{"formula": "Pt4GeSi3", "sg": "Pm", "case": "+1.2% biaxial strain in the (100) plane", "xc": "DFT (PBE)", "calculated band gap [eV]": 0.00}
{"formula": "Co2TiWO8", "sg": "Amm2, no. 38", "case": "lattice parameters set to Co2ZrWO8 values", "xc": "DFT (PBE)", "calculated band gap [eV]": 0.19}
{"formula": "Na5NiSO2", "sg": "P4/mmm", "xc": "r2SCAN meta-GGA", "calculated band gap [eV]": 0.00}
{"formula": "In4PAs3", "sg": "Pmm2, no. 25", "xc": "PW91", "calculated band gap [eV]": 0.00}
{"formula": "SiGe5Sb8", "sg": "Pm, no. 6", "xc": "r2SCAN meta-GGA", "calculated band gap [eV]": 0.00}
{"formula": "cesium hexaiodozirconate (Cs2ZrI6)", "sg": "Fm-3m, no. 225", "case": "-0.8% (001) biaxial strain", "xc": "GLLB-SC", "calculated band gap [eV]": 2.99}
{"formula": "nickel dichloride (NiCl2)", "case": "nanosheet", "xc": "TPSS", "calculated band gap [eV]": 1.51}
{"formula": "alpha-alane (aluminium hydride)", "case": "under biaxial strain of -2.4% in the (0001) plane, other dimensions fixed", "xc": "GW (G₀W₀@PBE)", "calculated band gap [eV]": 4.46, "measured": "unstrained AlH3 (R-3c): optical gap = 3.72 eV (powder, UV-vis diffuse reflectance absorption edge)"}
{"formula": "CdI2-type MgI2", "sg": "P-3m1", "case": "-1.6% biaxial strain in the (0001) plane", "xc": "optB88-vdW", "calculated band gap [eV]": 3.47}
{"formula": "sinoite (disilicon dinitride oxide)", "case": "under biaxial strain of +2.4% in the (001) plane, other dimensions fixed", "xc": "HSE06@PBE", "calculated band gap [eV]": 6.11}
{"formula": "AlB2N3", "sg": "Cm, no. 8", "case": "-1% [001] uniaxial strain", "xc": "GW (G₀W₀@PBE)", "calculated band gap [eV]": 4.12}
{"formula": "β-trilithium antimonide", "case": "under biaxial strain of +2.4% in the (111) plane, other dimensions fixed", "xc": "B3LYP", "calculated band gap [eV]": 1.58, "measured": "unstrained Li3Sb (β, Fm-3m): band gap = 1.25 eV"}
{"formula": "CdMg5Te6", "sg": "C2, no. 5", "xc": "HSE06@PBE", "calculated band gap [eV]": 0.97}
{"formula": "AgSbO2", "sg": "P4mm, no. 99", "xc": "PBE0@PBE", "remark": "doubtful: the step to a band edge, which was taken from another method's bands, may not hold here", "calculated band gap [eV]": 2.35}
{"formula": "InGa2P3", "sg": "Cm, no. 8", "case": "+2.25% [100] uniaxial strain", "xc": "HSE06@PBE", "calculated band gap [eV]": 1.87}
{"formula": "ZrSn4S10", "sg": "P-3m1, no. 164", "case": "-0.8% (0001) biaxial strain", "xc": "HSE06@PBE", "calculated band gap [eV]": 1.87}
{"formula": "In2Ga2SSe3", "case": "nanosheet, strained +4.8% along both in-plane axes", "xc": "DFT (PBE)", "calculated band gap [eV]": 0.75}
{"formula": "Zr4CN3", "sg": "Cmmm, no. 65", "case": "+2% [001] uniaxial strain", "xc": "SCAN", "calculated band gap [eV]": 0.00}
{"formula": "GaB3N2As2", "sg": "Pmm2, no. 25", "xc": "HSEsol", "calculated band gap [eV]": 0.87}
{"formula": "GaBP2", "sg": "P3m1, no. 156", "xc": "vdW-DF-C09", "calculated band gap [eV]": 0.32}
{"formula": "Ti3MoS8", "sg": "P-6m2", "case": "+0.8% uniaxial strain along [11-20]", "xc": "DFT (PBE)", "calculated band gap [eV]": 0.00}
{"formula": "double perovskite La2CrFeO6", "sg": "R-3, no. 148", "case": "uniaxial [1-100] strain of +3%, laterally clamped", "xc": "DFT (PBEsol)", "calculated band gap [eV]": 0.29}
{"formula": "HgZnS2", "sg": "P3m1, no. 156", "case": "under 3 GPa pressure", "xc": "GLLB-SC", "calculated band gap [eV]": 1.14}
{"formula": "TiRuIr2O8", "sg": "Pmmm, no. 47", "xc": "DFT (PBEsol)", "calculated band gap [eV]": 0.00}
{"formula": "chalcopyrite copper gallium selenide", "sg": "I-42d, no. 122", "xc": "GLLB-SC", "calculated band gap [eV]": 1.04, "measured": "band gap = 1.68 eV (bulk)"}
{"formula": "Rb6PAs", "sg": "P-6m2, no. 187", "xc": "DFT-LDA", "calculated band gap [eV]": 0.00}
{"formula": "SnSi5", "sg": "I-4m2, no. 119", "xc": "GW (G₀W₀@PBE)", "calculated band gap [eV]": 0.76}
{"formula": "AlB3N4", "sg": "Imm2", "case": "at 1 GPa", "xc": "PBE+D3(BJ)", "calculated band gap [eV]": 2.94}
{"formula": "Au4InBi", "sg": "R3", "case": "-1.5% biaxial strain in the (0001) plane", "xc": "rev-vdW-DF2", "calculated band gap [eV]": 0.00}
{"formula": "HgTiNSb", "sg": "P3m1, no. 156", "case": "under 8 GPa pressure", "xc": "DFT (PBE)", "calculated band gap [eV]": 0.00}
{"formula": "SnGeSi2O8", "sg": "Immm, no. 71", "case": "+2% [100] uniaxial strain", "xc": "PBE0@PBE", "calculated band gap [eV]": 5.10}
{"formula": "HfPtS4", "sg": "P2/m, no. 10", "case": "+3% [100] uniaxial strain", "xc": "optB88-vdW", "calculated band gap [eV]": 0.74}